| Formula | Symmetry | Case | Theory | Remark | Result | expt. |
|---|---|---|---|---|---|---|
| BaMgPF | P4/nmm | - | PBE0 | - | net magnetization 0.00 Bohr magnetons per atom | - |
| Ti3O(PO4)3 | P21/m | - | r2SCAN meta-GGA | - | formation energy per atom -2.79 eV atom⁻¹ | - |
| PbCeN | P4/nmm | - | r2SCAN meta-GGA | - | formation energy per atom -1.17 eV atom⁻¹ | - |
| rock-salt HfB | Fm-3m | - | r2SCAN meta-GGA | - | volume per atom 14.0 Å3/atom | - |
| ordered TiGe0.5Si0.5 | P21/m | single bismuth impurity atom | r2SCAN meta-GGA | - | solution energy of Bi 2.53 eV; enthalpy of dissolution per Bi atom at saturation 2.53 eV; ΔV per Bi atom 12.6 Å3 | - |
| Fe8Ga | I4/mmm | - | r2SCAN meta-GGA | - | formation energy E_f of the most favorable swap defect between two different elements -0.30 eV | - |
| La2SnO2S3 | Pnma | - | the study of doping limits (r²SCAN+rVV10, against HSE06's band edges) | - | n-type doping limit below the CBM 0.239 eV; p-type doping limit relative to the valence band maximum 0.78 eV | - |
| Sr2Au17 | R-3m | - | r²SCAN+rVV10 | - | bulk modulus K 128 GPa | - |
| MgCd2S3 | Cmc21 | gap: HSE06, wavelength: 450, thickness: 500 | r²SCAN with independent particles and HSE06's gap | - | variation of the optical absorption onset with polarisation 0.02 eV; α at λ = 450 nm 0.00 per μm; maximum theoretical power conversion efficiency (PCE) of a solar absorber layer 500 nm thick 5.0 %; electronic contribution to the relative permittivity at the independent-particle level 4.69; Abbe value 13.8 | - |
| DyPt2Ge2 | I4/mmm | - | r2SCAN meta-GGA | 4f levels left out | theoretical E_gap 0.00 eV | - |
| calciotantite (CaTa4O11) | - | pH: 7 | a Pourbaix diagram (r²SCAN, with tabulated energies of ions and oxides) | - | Gibbs free energy relative to the stable Pourbaix phases at 1.23 V and pH 7 0.00 eV atom⁻¹; fraction of non-O, non-H atoms dissolved or released as gas at pH 7 and 1.23 V 0.00 %; PBR based on oxygen-containing solid products (pH 7, 1.23 V) 0.0 | - |
| Ba2ZrNb2O9 | P63/mmc | - | HSE06 hybrid DFT | - | volume per atom 15.3 Å3/atom | - |
| CsBi5S8 | C2/m | - | HSE06 hybrid DFT | - | volume per atom 29.6 Å3/atom | - |
| ordered ZrSb0.5As0.5 | R3m | - | r2SCAN meta-GGA | - | bulk modulus K 112 GPa | - |
| MgHfO3 | R3c | - | HSE06 hybrid DFT | - | theoretical E_gap 6.97 eV | - |
| LiMnI3 | C2/m | - | r²SCAN+rVV10 | - | Wulff shape elongation 1.99; flatness of the Wulff polyhedron 1.36; Wulff area fraction of the main facet family 40 %; area-weighted mean surface energy from the Wulff construction 0.16 J/m2; nanoparticle formation energy (size 5 nm) -0.931 eV atom⁻¹; Wulff crystal sphericity 0.82 | - |
| TaRhGa | P-62m | - | r2SCAN meta-GGA | - | density 12.87 g/cm³; E_compound − E_competing phases 27 meV/atom; cohesive energy of the solid 5.99 eV atom⁻¹; total density of states (TDOS) at EF 0.49 per eV per atom | - |
| CdGa4Sb4S | R3m | - | r2SCAN meta-GGA | - | net magnetization 0.00 Bohr magnetons per atom | - |
| knebelite (MnFeSiO4) | - | - | r²SCAN+U | - | largest local moment 4.25 Bohr magnetons; μ_0M_s 0.00 T; magnetic energy difference ΔE = E_other − EFM (lowest-energy other order) -22 meV per magnetic atom | - |
| Si12CO24 | P1 | non-spin-polarized | r2SCAN meta-GGA | - | volume per atom 18.1 Å3/atom | - |
| Zr2Cr4Si5 | Ibam | (121) facet | r2SCAN meta-GGA | - | E_surf 2.01 J/m2 | - |
| MnIr2 | Cmcm | (110) facet | r2SCAN meta-GGA | - | work function φ 4.34 eV | - |
| Zn15Ge16BiP32 | I-4 | - | r2SCAN meta-GGA | - | volume per atom 20.3 Å3/atom | - |
| CsTe4 | P21/c | - | G0W0 from r²SCAN | - | theoretical Eg (G0W0) 1.03 eV | - |
| HfNi3Ge2 | C2/m | (001) facet | r2SCAN meta-GGA | - | work function φ 4.64 eV | - |
| MgTlAs | R-3m | - | optB86b-vdW | - | net magnetization 0.00 Bohr magnetons per atom | - |
| MgAuIn | F-43m | - | r2SCAN meta-GGA | - | volume per atom 22.4 Å3/atom | - |
| Sr | Im-3m | - | r²SCAN+rVV10 | - | theoretical E_gap 0.00 eV | Sr (Fm-3m): band gap 0 eV (a metal, no gap) |
| AlB2-type TaB2 | P6/mmm | - | r2SCAN meta-GGA | - | density 12.30 g/cm³; E_compound − E_competing phases 66 meV/atom; cohesive energy of the solid 7.42 eV atom⁻¹; total density of states (TDOS) at EF 0.32 per eV per atom | density 12.6 g/cm³ (AlB2 type, X-ray density), cohesive energy 7.37 eV per atom (hexagonal, atomization energy from thermochemical data at 298 K) |
| Cu3SbSe4 | I-42m | element: Sb | r²SCAN+rVV10, calibrated | - | isomer shift δ(¹²¹Sb) -2.46 mm/s | - |
| G-type La2Si2O7 | - | Ag_i center | r2SCAN meta-GGA | - | single-atom silver binding energy in the host -2.95 eV; volume change on inserting one Ag atom 12.1 Å3; total magnetic moment of the cell with one extra Ag atom relative to the pristine cell 1 Bohr magnetons | - |
| Sr4Sn3O10 | Pbca | - | HSE06 hybrid DFT | - | theoretical E_gap 3.88 eV | - |